First-principles data

Calculations on triclinic Ta10IrPd in P-1, triclinic with SevenNet-0 (machine-learned potential) yield a bulk modulus B of 205 GPa.
With rev-vdW-DF2, we obtain for orthorhombic V6Te3Se in Amm2, orthorhombic (remark: doubtful: it relaxed to a cell whose proportions differ from the given one's by over 8%) an average DOS within approximately ±0.4 eV of the Fermi level of 0.754 states/eV per atom and an energy of mixing ΔE_mix (reference states: V3Te2 and V3Se2, both in space group I4/mmm) of 3.164 meV per atom.
With r2SCAN meta-GGA, we obtain for the (110) tetragonal Zr2Pt2GaSb surface in I-42d, tetragonal (slab thickness = 4.4 Å) a mean nearest-neighbour (NN) spacing of 2.595 Å, a slab thickness between the outermost nuclei of 2.737 Å and a minimum interatomic distance of 2.520 Å.
Calculations on cubic WIrO6 in Fm-3m, cubic with r2SCAN meta-GGA yield an average DOS within approximately ±0.4 eV of the Fermi level of 0.515 states/eV per atom.
With optPBE-vdW, we obtain for Bi substituting for Sn in La3Ir2PtSn3 in P31m (1 in 9) (remark: doubtful: it includes the strain energy of another functional's geometry) a substitution energy E_sub of 0.39 eV.
Calculations on orthorhombic Ca2PtP in Amm2, orthorhombic with HSE06 hybrid DFT yield a calculated energy band gap of 0.00 eV.
With r2SCAN+D3(BJ), we obtain for the (010) surface of Li3OsO4 in C2/m (5.8 Å film) (remark: not the ground state) an ionization potential (IP) of 4.86 eV.
With HISS, we obtain for cotunnite hafnium oxide a calculated largest spacing between adjacent energy levels near the Fermi level of 5.854 eV and a calculated HOMO-LUMO energy gap ΔEHL of 5.854 eV. As measured, HfO2 (phase not stated) has a band gap of 5.8 eV (approximate).
Calculations on orthorhombic Ta2RhCo in Pmmm, orthorhombic with DFT (PBEsol) yield a bulk modulus B of 251 GPa.
With HSE06 hybrid DFT, we obtain for rhodium replacing gallium in 2H-gallium arsenide (1 out of 24) an a of 3.979 Å, a c lattice constant of 6.657 Å, a ⟨d⟩ from the doped site to its 4 NNs of 2.384 Å and a ΔV_atom/V_atom of -0.427 %.
Calculations on a neutral oxygen vacancy defect (next to 3 Fe and 1 Zr) in orthorhombic Fe2ZrO5 in Cmcm, orthorhombic (cell size N_atoms = 48) with HSE06 hybrid DFT yield a calculated HOMO-LUMO energy gap ΔEHL of 1.113 eV, a total magnetic moment per cell of 2 μB and a largest single-site spin moment (m_max) of 4.132 μB.
With HSE06+D3, we obtain for a two-dimensional crystal of monoclinic BiSb3Se4Te2 in Cm, monoclinic (thickness 1 layer) an energy of cleavage of 0.23 J/m^2.
With r2SCAN meta-GGA, we obtain for the (100) surface of Pt2Sn in I4/mmm (7.8 Å film) a vacuum work function of 4.82 eV.
With DFT-LDA, we obtain for palladium replacing indium in 3R-silver indium oxide (1 out of 7) a total magnetic moment per cell of 0.926 μB and a largest single-site spin moment (m_max) of 0.433 μB.
Calculations on the (010) monoclinic Au3InSbBi surface in P2_1/m, monoclinic (slab thickness = 6.1 Å) with DFT (PBEsol) yield a vacuum work function of 4.44 eV.
Calculations on monoclinic Li5SbO5 in C2/m, monoclinic with N12 yield an average volume per atom of 9.5 Å^3/atom. When it is measured, the volume is 9.64 Å³/atom (diffraction).
Calculations on triclinic In3Al3P2Sb4 in P1, triclinic with EV93 yield a calculated largest spacing between adjacent energy levels near the Fermi level of 0.316 eV and a calculated HOMO-LUMO energy gap ΔEHL of 0.316 eV.
With r2SCAN meta-GGA, we obtain for sulfur replacing nitrogen (4-fold site) in orthorhombic K2BC3N3 in Fdd2, orthorhombic (1 out of 12) a total magnetic moment per cell of 1 μB and a largest single-site spin moment (m_max) of 0.321 μB.
Calculations on monoclinic Ga6Al4As3NP6 in C2, monoclinic with DFT (PBEsol) yield a hole effective mass (harmonic mean over directions) of 0.257 m_0 and an energy of mixing ΔE_mix (reference states: Ga3Al2N2P3 and Ga3Al2As2P3, both in space group I-4m2) of 2.811 meV per atom.
With HSE06 hybrid DFT, we obtain for calcium replacing platinum (4-fold site) in trigonal Pt2Si (diplatinum silicide) in P31m, trigonal (1 out of 18) an average DOS within approximately ±0.4 eV of the Fermi level of 0.207 states/eV per atom.
With r2SCAN+SOC, we obtain for the (001) tetragonal Sn2HgS3 surface in I4/mmm, tetragonal (slab thickness = 17.7 Å) a vacuum work function of 4.26 eV.
With DFT (PBEsol), we obtain for the (100) orthorhombic CaInClBr2 surface in Cmcm, orthorhombic (slab thickness = 8.5 Å) an ionization potential (IP) of 5.53 eV.
Calculations on orthorhombic CsRbKCdF5 in Imm2, orthorhombic with DFT-LDA (remark: doubtful: it includes the strain energy of another functional's geometry) yield an energy of mixing ΔE_mix (reference states: CsK2CdF5 and CsRb2CdF5, both in space group Immm) of 2.844 meV per atom.
Calculations on Bi substituting for Cu in infinite-layer SrCuO2 in P4/mmm (1 in 8) with HSE06 hybrid DFT (remark: doubtful: the cell isn't fully relaxed) yield an average DOS within approximately ±0.4 eV of the Fermi level of 0.137 states/eV per atom.
With r2SCAN meta-GGA, we obtain for the (101) tetragonal AuAgIn4 surface in P4/mmm, tetragonal (slab thickness = 11.3 Å) a vacuum work function of 4.12 eV.
Calculations on arsenic replacing selenium (site 2 of 5) in trigonal Zr2Sn2S3Se5 in P3m1, trigonal (1 out of 20) with DFT-LDA (remark: doubtful: it includes the strain energy of another functional's geometry) yield a substitution energy E_sub of 1.91 eV.
With r2SCAN meta-GGA, we obtain for a neutral palladium vacancy defect (10-fold site) in monoclinic Ca3Pd4Bi2 in C2/m, monoclinic (cell size N_atoms = 36) an average DOS within approximately ±0.4 eV of the Fermi level of 0.327 states/eV per atom.
With HSE12s+SOC, we obtain for orthorhombic La2Al4Sn3Si in Amm2, orthorhombic a calculated energy band gap of 0.00 eV.
Calculations on triclinic Mg19Sn2In3 in P1, triclinic (middle pair) with DFT (PBEsol) yield an average DOS within approximately ±0.4 eV of the Fermi level of 0.437 states/eV per atom.
With HSE06 hybrid DFT, we obtain for a neutral hafnium vacancy defect (site 3 of 3) in trigonal Hf5TaC4N2 in P-3m1, trigonal (36-atom supercell, referenced to the pure elements) (remark: doubtful: it includes the strain energy of another functional's geometry) a ΔEf of 5.32 eV.
With HSE06 hybrid DFT, we obtain for ScRu2Ga2 in P4/mbm (remark: doubtful: it includes the strain energy of another functional's geometry) a ΔEf of -0.63 eV/atom.
With LDA+U+SOC, we obtain for the (10-10) hexagonal DyAgSn surface in P6_3mc, hexagonal (slab thickness = 4.1 Å) a vacuum work function of 4.40 eV.